Simulation summary

DFT-PBEsol predicts that NaLiV2S4 [P-3m1] (remark: doubtful) has a total (electronic + ionic) dielectric constant of 16.8.
DFT-PBEsol predicts that chalcopyrite MgSiN2 (+2.4% equibiaxial strain in (001), other strain components zero) has a total (electronic + ionic) dielectric constant of 9.9. Experimentally, unstrained MgSiN2 (Pna21) has a static permittivity of 9.5 (powder).
SOGGA gives K2PdH6 [Fm-3m] a total (electronic + ionic) dielectric constant of 5.9.
DFT-PBEsol predicts that H-type La2Si2O7 [P-1, no. 2] (-0.8% strain applied along the [010] axis) has a total (electronic + ionic) dielectric constant of 14.9.
DFT-PBEsol predicts that AuYO2 [P63/mmc, no. 194] ((0001)-plane biaxial strain: -0.5%) (remark: doubtful: the run may have ended in a false, metastable or unconverged electronic or spin state) has a total (electronic + ionic) dielectric constant of 11.7.
DFT-PBEsol predicts that GaAl5P6 [P31m] (+0.5% uniaxial strain along [11-20]) has a total (electronic + ionic) dielectric constant of 11.0.
DFT-PBEsol predicts that Li2SiSe3 [Cc, no. 9] has a total (electronic + ionic) dielectric constant of 7.8.
DFT-PBEsol gives HgLiRbTe2 [I-4m2, no. 119] (remark: doubtful) a total (electronic + ionic) dielectric constant of 15.2.
DFT-PBEsol predicts that TaBiBa2O6 [R-3, no. 148] (external pressure of 6 GPa) has a total (electronic + ionic) dielectric constant of 52.5.
DFT-r2SCAN gives TaNaF6 [P42/mcm, no. 132] a total (electronic + ionic) dielectric constant of 11.2.
DFT-PBEsol gives Al3P2As [P3m1, no. 156] (external pressure of 2 GPa) a total (electronic + ionic) dielectric constant of 10.7.
DFT-PBEsol gives IrAsF6 [R-3] a total (electronic + ionic) dielectric constant of 14.1.
DFT-PBEsol gives 2H-SiC [P63mc, no. 186] (wurtzite-type initial configuration) a total (electronic + ionic) dielectric constant of 10.7. Experimentally, SiC (α, P63mc) has a static permittivity of 9.7 (298 K).
DFT-r2SCAN predicts that Ge3ZrO8 [P-42m, no. 111] has a total (electronic + ionic) dielectric constant of 20.4.
DFT-r2SCAN predicts that cubic double perovskite ZnUBa2O6 ((001)-plane biaxial strain: +1.5%) has a total (electronic + ionic) dielectric constant of 24.4.
DFT-PBEsol predicts that RuSrO3 [P21/m, no. 11] (remark: doubtful) has a total (electronic + ionic) dielectric constant of 17.0.